Simulation summary

Co2ZrGa Heusler alloy was studied in PBEsol, where its elastic constant C12 equals 143.5 GPa, its elastic constant C44 equals 91.01 GPa, its largest spin moment on one atom equals 0.560 μB, its Poisson's ratio (Hill average) equals 0.316, its longitudinal speed of sound in a polycrystal equals 5.744 km/s and its transverse speed of sound in a polycrystal equals 2.979 km/s.
A-Gd2O3 was studied in PBEsol, where its volume equals 13.9 Å³/atom. Measurements on Gd2O3 (Ia-3) find a volume of 15.70 Å³/atom (diffraction).
BiCoO2F2 in C2/c was studied in PBE+U, where its formation energy equals -1.94 eV/atom.
PdNiAs in P-62m was studied in PBE, where its density of states within about 0.2 eV of the Fermi level equals 0.681 states/eV per atom.
Within PBE, ScPb2BiO6 in Fm-3m (remark: doubtful) is found to have a hole mass (harmonic mean over directions) of 1.631 m_e.
IrCo2 in Immm was studied in PBE, where its lattice constant a equals 2.626 Å, its lattice constant b equals 3.588 Å, its lattice constant c equals 7.653 Å, its density equals 14.28 g/cm³, its mean distance to the nearest neighbour equals 2.539 Å and its shortest distance from Co to its first shell of neighbours equals 2.539 Å.
SCl6 in Im-3m was studied in LDA, where its volume equals 23.7 Å³/atom.
MgCdZn2O4 in Amm2 was studied in PBE, where its lattice constant a equals 3.355 Å, its lattice constant b equals 7.994 Å, its lattice constant c equals 8.369 Å, its density equals 4.905 g/cm³, its mean distance to the nearest neighbour equals 2.015 Å and its shortest distance from O to its first shell of neighbours equals 1.994 Å.